Calculated properties

- Nb3MoRu2 (Cmmm), +0.75% biaxial strain in the (001) plane: LAK electronic density of states near the Fermi level (within about 0.2 eV) 0.610 states/eV per atom
- LuIrCoIn (F-43m): optB88-vdW+SOC electronic density of states near the Fermi level (within about 0.2 eV) 0.463 states/eV per atom
- ordered Ta0.375Nb0.625 (P4/mmm): HSE12s+SOC electronic density of states near the Fermi level (within about 0.2 eV) 1.209 states/eV per atom
- TiTaV2Ge2 (P4mm): HSE06 electronic density of states near the Fermi level (within about 0.2 eV) 0.274 states/eV per atom
- full-Heusler CrCo2Al, +1% biaxial strain parallel to (001): PBEsol electronic density of states near the Fermi level (within about 0.2 eV) 0.999 states/eV per atom, mean Fermi velocity ⟨v_F⟩ 1.240 10⁵ m/s, spin polarization P close to the Fermi level 99.35 %, largest on-site spin moment 1.472 μB, energy relative to the unstrained structure 1.684 meV/atom, mean biaxial stress (tension positive) 2.343 GPa
- GeSe2 (I4/mcm): rMS-RPBEl electronic density of states near the Fermi level (within about 0.2 eV) 0.076 states/eV per atom
- AuAg (R-3m): LDA (VWN) electronic density of states near the Fermi level (within about 0.2 eV) 0.278 states/eV per atom, mean Fermi velocity ⟨v_F⟩ 13.31 10⁵ m/s, orientationally averaged unscreened plasma frequency 8.661 eV, free-carrier plasma energy in the ab plane 8.841 eV, intraband plasma frequency ω_p (E ∥ c) 8.289 eV, direction-averaged ρλ 8.801 10⁻¹⁶ Ω m²; vs experimental value: Au0.5Ag0.5 (alloy, Fm-3m): plasma energy 9.02 eV (film, Drude term of a Drude plus two-critical-point model)
- BaAu3Si (R3m): PBEsol+SOC electronic density of states near the Fermi level (within about 0.2 eV) 0.326 states/eV per atom